DFT results

At the r²SCAN level, Y2C3N6 (space group C2/m) shows an average distance between C and its 2 nearest neighbours of 1.223 Å.
At the PET-OMat-S (machine-learned potential) level, ScZrRuPt (space group F-43m) (+1% biaxial strain in the (001) plane) shows a lowest optical phonon frequency at Γ (imaginary shown as negative) of 98.69 1/cm.
At the B3PW91 level, In2PAs (space group Pmc21) shows a calculated smallest direct gap of 1.184 eV.
According to vdW-DF3-opt1, monoclinic PtTlF6 (space group C2/m) has a near-Fermi-level density of states (DOS, window half-width ≈ 0.2 eV) of 0.232 states/eV per atom.
At the GGA-PBEsol level, cubic TiOsTe (space group F-43m) (remark: without LO-TO splitting) shows a highest-frequency Γ mode without LO–TO splitting of 229 1/cm.
According to HSE, tetragonal LiSr2AgO4 (space group P4/mmm) has a calculated smallest direct gap of 2.441 eV.
At the MS0 level, CuPt-ordered Ga2PAs (space group R3m) (+0.5% biaxial strain in the (0001) plane) shows an atomic volume of 21.7 Å³ per atom.
As measured, AlN (F-43m) has a smallest direct gap of 5.93 eV (film, spectroscopic ellipsometry). At the GW (G0W0@LDA) level, B1 AlN ((110) in-plane biaxial strain of -2%) shows a calculated smallest direct gap of 7.745 eV.
According to HSE, tetragonal Sr2ZnSe2F2 (space group P-4m2) (same cell size and shape as Sr2ZnTe2F2) (remark: without LO-TO splitting) has a highest-frequency Γ mode without LO–TO splitting of 264 1/cm.
At the GFN1-xTB (tight binding) level, rhombohedral ordered Sn0.5Ge0.125Si0.375 (space group R3m) (strained +4.5% in shear between [1-100] and [0001]) shows a strain energy per atom of 2.622 meV/atom and a shearing stress of 0.642 GPa.
At the AK13 level, AuCd2AlS4 (space group I-42m) shows an average high-frequency dielectric constant of 5.154 and a long-wavelength refractive index n∞ averaged over polarisation directions of 2.270.
According to r²SCAN, monoclinic MgH4O2I2 (space group C2/m) has a calculated smallest direct gap of 4.533 eV.
At the DFT-LDA level, rhombohedral ScI3 (space group R-3) ((0001) in-plane biaxial strain of +1.5%) shows an atomic volume of 35.6 Å³ per atom.
According to GGA-PBEsol, cubic LiAu2Sn (space group Fm-3m) has an atomic volume of 17.7 Å³ per atom.
Experimentally, SnBi2Te4 (R-3m) has a formation enthalpy of -170.5 kJ/mol (298 K, EMF). At the HSE level, SnBi2Te4 (space group R-3m) (remark: doubtful: it includes the strain energy of another functional's geometry) shows an enthalpy of formation of -0.26 eV per atom.
At the r²SCAN level, rhombohedral MgCr2SnO6 (space group R3) shows a magnetic moment of 0.60 μB/atom.
At the GGA-PBEsol level, trigonal ordered Ga0.75Al0.25As (space group P3m1) shows an atomic volume of 22.7 Å³ per atom.
According to GGA-PBEsol, cubic LaAgZnIn (space group F-43m) has an atomic volume of 21.8 Å³ per atom.
According to GGA-PBEsol, orthorhombic MoRh (space group Cmmm) (same cell size and shape as VRh) has a near-Fermi-level density of states (DOS, window half-width ≈ 0.2 eV) of 0.829 states/eV per atom, an avg. Fermi velocity vF of 3.728 10⁵ m/s, a direction-averaged Drude plasma frequency of 5.658 eV and a direction-averaged resistivity scaling figure of merit (ρ0λ) of 7.646 10⁻¹⁶ Ω m².
According to GGA-PBEsol, cubic Mn6InGaC2 (space group Fm-3m) has a near-Fermi-level density of states (DOS, window half-width ≈ 0.2 eV) of 0.769 states/eV per atom, a spin polarisation near the Fermi level of -38.85 % and a max. atomic spin moment ms of 1.276 Bohr magnetons.
At the r²SCAN level, tetragonal MgZn2WAs4 (space group I-42m) shows a near-Fermi-level density of states (DOS, window half-width ≈ 0.2 eV) of 0.073 states/eV per atom.
At the GGA-PBEsol level, triclinic ZnCd2Al2Se6 (space group P1) shows an atomic volume of 25.7 Å³ per atom.
At the MS2 level, trigonal NaCaLaBr6 (space group P3) (remark: doubtful: it includes the strain energy of another functional's geometry) shows an enthalpy of formation of -2.09 eV per atom.
According to optB88-vdW, trigonal HfZrSnTe6 (space group P312) has a near-Fermi-level density of states (DOS, window half-width ≈ 0.2 eV) of 0.690 states/eV per atom.